Simulation summary

compound, symmetry, method, calculated bandgap [eV], expt.
chalcopyrite CuGaTe2, I-42d, HSE06 hybrid DFT, 1.4, "band gap 1.24 eV (300 K, p-type)"
Cs2TiN2, #72, GW (G0W0@r2SCAN), 2.5, -
K3Tl3As2, #189, r2SCAN+rVV10, 0.0, -
BaBeGeO4, #82, HSE06 hybrid DFT, 5.9, -
RbZr2Pd2As3, P-4m2, r2SCAN+rVV10, 0.0, -
LuGaSeS, #160, HSE06 hybrid DFT, 1.4, -
CuMgGaTe3, #20, HSE06 hybrid DFT, 1.7, -
1T-ZrS2, -, HSE06 hybrid DFT, 1.9, "band gap 1.78 eV (single crystal, optical absorption)"